Calculated properties

Mn3P(001) surface in Cmcm, no. 63, 6.9 Å thick film / HSE06 hybrid DFT (remark: not the ground state) / net magnetic moment: 2.98 μB/atom
Cs2Rh2NiS4, (110)-oriented film, ca. 8 Å thick, in the ordered crystal's own setting, outermost S sites occupied by Se / HSE06 hybrid DFT / net magnetic moment: 0.07 μB/atom
ZnMoF6(11-20) surface in R-3, no. 148, 10.4 Å thick film / r2SCAN+rVV10 / net magnetic moment: 0.25 μB/atom
orthorhombic europium trifluoride / MVS / net magnetic moment: 1.50 μB/atom
trirutile nickel tantalate(100) surface, 9.5 Å thick film / DFT (PBEsol) / net magnetic moment: 0.22 μB/atom
ZrFe6Ge6(10-11) surface in P6/mmm, no. 191, 7.6 Å thick film / r2SCAN meta-GGA (remark: not the ground state) / net magnetic moment: 1.23 μB/atom
RbLiRhF6 in P312, (11-20) surface, 7.9 Å film / r2SCAN+rVV10 / net magnetic moment: 0.11 μB/atom
WCo(11-20) surface in R-3m, no. 166, 6.7 Å thick film / DFT (PBEsol) / net magnetic moment: 0.35 μB/atom
Ni8Cu in I4/mmm, no. 139 / r2SCAN meta-GGA / net magnetic moment: 0.62 μB/atom
Sc6CoNiIn4 in I4/mmm, no. 139 / DFT (PBEsol) / net magnetic moment: 0.05 μB/atom
AgFeRh4Ga2 in P4/mmm / MS1 / net magnetic moment: 0.59 μB/atom
Fe8Al2Si(001) surface in C2/m, no. 12, 5.3 Å thick film / N12 / net magnetic moment: 1.53 μB/atom
GdAuSn(10-10) surface in P6_3mc, no. 186, 12.1 Å thick film / DFT (PBEsol) / net magnetic moment: 2.38 μB/atom
ordered CoGa0.5Al0.5(110) surface in Fm-3m, no. 225, 4.0 Å thick film / HSE06 hybrid DFT / net magnetic moment: 0.83 μB/atom
NdIrSi3 in I4mm, no. 107 / r2SCAN meta-GGA / net magnetic moment: 0.63 μB/atom
IrPdCo2Si2 in P4mm / DFT-LDA / net magnetic moment: 0.00 μB/atom
IrNi3(110) surface in P4/mmm, no. 123, 5.5 Å thick film / HISS (remark: doubtful: the cells may be in different spin or electronic states, so their differences needn't come from the stated change) / net magnetic moment: 1.02 μB/atom
CmAs(001) surface in Fm-3m, no. 225, 8.7 Å thick film / DFT (PBEsol) / net magnetic moment: 3.49 μB/atom
MnCo2Al in Fm-3m / r2SCAN meta-GGA / net magnetic moment: 1.03 μB/atom; vs lab value: saturation moment per atom 0.99 μB (polycrystal, 5 K, SQUID magnetometry)
Rh4NiZn, (100) film, about 13 Å thick (on the ordered crystal's own axes), with Co for the outermost Ni / HSE06 hybrid DFT / net magnetic moment: 0.93 μB/atom
NaCrF6(001) surface in Fm-3m, no. 225, 8.1 Å thick film / r2SCAN-L / net magnetic moment: 0.12 μB/atom
Co3Ni3Cu in P6_3/m, no. 176 / mBEEF / net magnetic moment: 1.11 μB/atom
Ti5Co6Zn(001) surface in Immm, no. 71, 12.4 Å thick film / DFT (PBEsol) / net magnetic moment: 0.00 μB/atom
Ra2LaOsO6(110) surface in Fm-3m, no. 225, 9.1 Å thick film / HSEsol (remark: not the ground state) / net magnetic moment: 0.30 μB/atom